DFT results

Task: estimate the DFT-PBEsol result for Sn5OS4 (I4/mmm).
Answer: crystallographic density D_x 5.539 g/cm^3, average nearest-neighbour interatomic distance 2.669 Å, unit-cell edge length a 3.983 Å, length of lattice vector c 27.89 Å and mean first-shell distance ⟨R⟩ for the Sn site 2.772 Å

Task: estimate the DFT-PBEsol result for Suzuki phase MnNa6Cl8.
Answer: unit-cell edge length a 11.15 Å, crystallographic density D_x 2.285 g/cm^3, average nearest-neighbour interatomic distance 2.665 Å, minimum distance from Mn to its nearest neighbors 2.526 Å and first-shell Mn bond distance (max.) 2.526 Å
When it is measured, a = 11.227 Å (diffraction).

Task: estimate the GW (G0W0 from PBE) result for LaAlO3 (LAO) (P3m1).
Answer: theoretical minimum direct energy gap 3.861 eV
Experimentally, LaAlO3 (perovskite, R-3c) has a band gap of 5.6 eV.

Q: What does DFT-r2SCAN give for Si4GeSn3 (Cm)?
A: The minimum distance from Sn to its nearest neighbors is 2.562 Å and the first-shell Sn bond distance (max.) is 2.713 Å.

Q: What does DFT-PBEsol give for siderite (FeCO3) (R-3c) (spins alternating (10-10) planes)?
A: The crystallographic density D_x is 4.097 g/cm^3 and the average nearest-neighbour interatomic distance is 1.455 Å.
As measured, FeCO3 (siderite, R-3c) has a density of 3830 kg/m³.

Q: What does CHGNet 0.3.0 (machine-learned potential) give for GeSi2 (P3m1) (on the lattice of SnSi2)?
A: The stiffness matrix element C44 is 13.70 GPa, the Poisson's ratio (Voigt–Reuss–Hill average) is 0.375, the longitudinal wave velocity of the polycrystalline aggregate is 5.582 km/s, the shear sound speed (polycrystalline) is 2.500 km/s and the θ_D^el is 286.3 K.

Task: estimate the DFT-PBE result for ScAlN2 (P4/mmm) (+2% biaxial strain in the (001) plane, other dimensions held).
Answer: elastic strain energy 11.82 meV per atom and mean in-plane normal stress in the tension-positive convention 9.004 GPa

Task: estimate the DFT-PBEsol result for AlFeCo2 (Cmmm) (ordered Cmmm structure with 50% unlike-atom pairs).
Answer: unit-cell edge length a 5.593 Å, cell length b 11.26 Å, length of lattice vector c 2.840 Å, crystallographic density D_x 7.455 g/cm^3 and average nearest-neighbour interatomic distance 2.425 Å

Task: estimate the PW91 result for VTaN2 (P4/mmm) (under 2.5 GPa pressure).
Answer: electronic DOS in a window of about ±0.2 eV centered on the Fermi energy 0.728 states/eV per atom and average electron speed at the Fermi level 4.857 10⁵ m/s

Q: What does DFT (LDA) give for CdZnSe2 (P3m1)?
A: The theoretical minimum direct energy gap is 0.621 eV.
When CdZnSe2 (alloy, F-43m) is measured, the band gap is 2.1 eV (experimental value quoted from Adachi's 2009 compilation).

Q: What does DFT-PBE give for Al4Rh6YLa (P6/mmm) (remark: doubtful)?
A: The electronic DOS in a window of about ±0.4 eV centered on the Fermi energy is 0.513 states/eV per atom.

Task: estimate the DFT (LDA) result for cubic perovskite NbSrO3 (biaxially strained by +1% in the (001) plane).
Answer: theoretical energy band gap 0.00 eV

Task: estimate the DFT-r2SCAN result for CV2 (P-3m1) (+2.25% (0001) biaxial strain, out-of-plane dimension fixed).
Answer: electronic DOS in a window of about ±0.2 eV centered on the Fermi energy 0.455 states/eV per atom, average electron speed at the Fermi level 2.275 10⁵ m/s, elastic strain energy 19.84 meV per atom and mean in-plane normal stress in the tension-positive convention 12.38 GPa

Q: What does LAK give for B2TaNbO8 (I-4m2) (remark: doubtful: it includes the strain energy of another functional's geometry)?
A: The formation energy from the elements is -2.90 eV atom⁻¹.

Task: estimate the DFT-PBE result for Bi2O2S (bismuth oxysulfide) (I4/mmm).
Answer: cell volume per atom 18.6 Å3/atom

Q: What does PET-OMAD-S (machine-learned potential) give for Be3CdSSe3 (R3m)?
A: The formation energy from the elements is -0.72 eV atom⁻¹.